DFT results

We ran DFT (r2SCAN) on Cu2BaGe (Pmmn) and found that its volume is 21.8 Å³ per atom. We ran DFT (r2SCAN) on MnFe2Co3 (P4/mmm) and found that its volume is 11.5 Å³ per atom. We ran r2SCAN+rVV10 on As4Te3Se3 (Cm) and found that its volume is 26.0 Å³ per atom. We ran DFT (r2SCAN) on Ru2ZrSc (Fm-3m) and found that its volume is 16.8 Å³ per atom. When Pd4La3 (R-3) is calculated with DFT (PBEsol), the volume is 22.5 Å³ per atom. When MoAl2O6 (P4_2/mnm) is calculated with r2SCAN+U, the volume is 9.6 Å³ per atom. We ran DFT (r2SCAN) on Bi2Si2O7 (P2_1/c) and found that its volume is 13.9 Å³ per atom. We ran DFT (r2SCAN) on Zn3BeS4 (I-42m) and found that its volume is 18.1 Å³ per atom. We ran r2SCAN+rVV10 on Pr3AsS5Cl2 (Cc) and found that its volume is 24.2 Å³ per atom. When TaSe (R-3m) is calculated with DFT (r2SCAN), the volume is 21.9 Å³ per atom. When GaZr4C3 (P6_3/mmc) is calculated with DFT (r2SCAN), the volume is 15.1 Å³ per atom. We ran DFT (r2SCAN) on La3CO2 (Immm) and found that its volume is 18.4 Å³ per atom. When GaAg2Ba (R-3m) is calculated with DFT (r2SCAN), the volume is 26.6 Å³ per atom. We ran DFT (r2SCAN) on Tm3Al4 (Cmcm) and found that its volume is 22.4 Å³ per atom. When CuH4P2O4 (P2_1/c) is calculated with r2SCAN+rVV10, the volume is 10.3 Å³ per atom. Experiment gives CuH4P2O4 (P21/c) a volume of 10.71 Å³/atom (100 K, diffraction). When RhAg16Y15Se32 (P1) is calculated with hybrid DFT (HSE06), the volume is 24.7 Å³ per atom. We ran r2SCAN+rVV10 on Sn5La (Pmma) and found that its volume is 28.5 Å³ per atom. We ran DFT (r2SCAN) on RbNaTe5 (Cm) and found that its volume is 38.5 Å³ per atom. When Nb3Sb2Te5 (I-43m) is calculated with DFT (r2SCAN), the volume is 24.2 Å³ per atom. When NiFe15P64 (C2) is calculated with DFT (r2SCAN), the volume is 14.2 Å³ per atom. When TbTeI (Pmmn) is calculated with rev-vdW-DF2, the volume is 37.9 Å³ per atom. When AlTa3C2 MAX phase is calculated with DFT (PBEsol), the volume is 13.0 Å³ per atom. Measurements on AlTa3C2 (P63/mmc) find a volume of 13.18 Å³/atom (293 K, diffraction). When SrBa5O6 (C2/m) is calculated with DFT (r2SCAN), the volume is 20.6 Å³ per atom. We ran DFT (r2SCAN) on WSnO4 (Pnna) and found that its volume is 13.8 Å³ per atom. Measurements on it find a volume of 13.65 Å³/atom (diffraction).